| Formula | Symmetry | Theory | Remark | Result | experiment |
|---|---|---|---|---|---|
| Tl6Se2S | R-3 | HSE06+D3 | - | HSE06 bulk modulus 24 GPa; HSE06 shear modulus G 12 GPa; Young's modulus E from the HSE06 hybrid functional 31 GPa; average sound velocity 1.3 km/s; lowest shear modulus over all planes and directions 4.1 GPa | - |
| trigonal AuIn2Bi | P-3m1 | HSE06 hybrid DFT | - | HSE06 bulk modulus 52 GPa; HSE06 shear modulus G 12 GPa; Young's modulus E from the HSE06 hybrid functional 33 GPa | - |
| tetragonal thallium indium diselenide | I4/mcm | HSE06+D3 | - | HSE06 bulk modulus 34 GPa; HSE06 shear modulus G 19 GPa; Young's modulus E from the HSE06 hybrid functional 47 GPa; average sound velocity 1.76 km/s; lowest shear modulus over all planes and directions 15.1 GPa | - |
| NaCa2Se | P4/nmm | HSE06 hybrid DFT | - | HSE06 bulk modulus 21 GPa; HSE06 shear modulus G 15 GPa; Young's modulus E from the HSE06 hybrid functional 36 GPa | - |
| orthorhombic praseodymium trihydride | Pnnm | HSE06 hybrid DFT | - | HSE06 bulk modulus 79 GPa; HSE06 shear modulus G 44 GPa; Young's modulus E from the HSE06 hybrid functional 112 GPa | - |
| monoclinic Mg3(BO3)(CO3)(OH) | P21 | HSE06 hybrid DFT | - | HSE06 bulk modulus 100 GPa; HSE06 shear modulus G 60 GPa; Young's modulus E from the HSE06 hybrid functional 151 GPa; E/ρ 51.8 GPa cm³/g | - |
| monoclinic TcNi2B2 | C2/m | HSE06 hybrid DFT | - | HSE06 bulk modulus 290 GPa; HSE06 shear modulus G 132 GPa; Young's modulus E from the HSE06 hybrid functional 345 GPa | - |
| tetragonal BiTi11N11 | P4/nmm | HSE06 hybrid DFT | - | HSE06 bulk modulus 145 GPa; HSE06 shear modulus G 103 GPa; Young's modulus E from the HSE06 hybrid functional 250 GPa | - |
| monoclinic NaBC2O6 | C2 | HSE06 hybrid DFT | relaxed again to a b axis 12% longer than its try's | HSE06 bulk modulus 44 GPa; HSE06 shear modulus G 11 GPa; Young's modulus E from the HSE06 hybrid functional 32 GPa | - |
| hexagonal ReB2 | P63/mmc | HSE06 hybrid DFT | - | HSE06 bulk modulus 368 GPa; HSE06 shear modulus G 302 GPa; Young's modulus E from the HSE06 hybrid functional 711 GPa | bulk modulus = 334 GPa, shear modulus = 276 GPa (polycrystal, 300 K, resonant ultrasound spectroscopy), Young's modulus = 642 GPa (polycrystal, 300 K, resonant ultrasound spectroscopy) |
| tetragonal Ac2MoO6 | I41/acd | HSE06 hybrid DFT | - | HSE06 bulk modulus 91 GPa; HSE06 shear modulus G 43 GPa; Young's modulus E from the HSE06 hybrid functional 112 GPa | - |
| orthorhombic aluminum niobate | Pbcn | HSE06 hybrid DFT | - | HSE06 bulk modulus 253 GPa; HSE06 shear modulus G 122 GPa; Young's modulus E from the HSE06 hybrid functional 315 GPa | - |